DFT results

Within GFN1-xTB (tight binding), GaAs (gallium arsenide) is found to have a VRH shear modulus G of 29.24 GPa, a Young's modulus E in the Hill approximation of 74.70 GPa, an elastic stiffness coefficient c$_{11}$ of 83.58 GPa, an elastic stiffness coefficient c$_{12}$ of 42.12 GPa, an elastic stiffness coefficient c$_{44}$ of 36.81 GPa and an isotropic Poisson ratio (VRH) of 0.278. In the lab, it shows a shear modulus of 46.6 GPa, a Young's modulus of 118 GPa, a C11 of 119 GPa (300 K), a C12 of 53.7 GPa (cubic, single crystal), a C44 of 59.4 GPa (zinc blende) and a Poisson's ratio of 0.29 (sphalerite). Within MACE-MPA-0 (machine-learned potential), Al$_{3}$NPAs (Cm, monoclinic) is found to have a Θ$_{D}$ (elastic) of 434.2 K. Within DFT-PBEsol, ZrHf$_{3}$O$_{8}$ (Amm2, orthorhombic) (+2.25% shear strain between [010] and [100]) is found to have an electron band mass of 0.89 m_e. Within PW91+SOC, a freestanding sheet of NbS$_{2}$ (niobium disulfide) is found to have a near-Fermi-level density of states (DOS, window half-width ≈ 0.2 eV) of 0.596 states/eV per atom.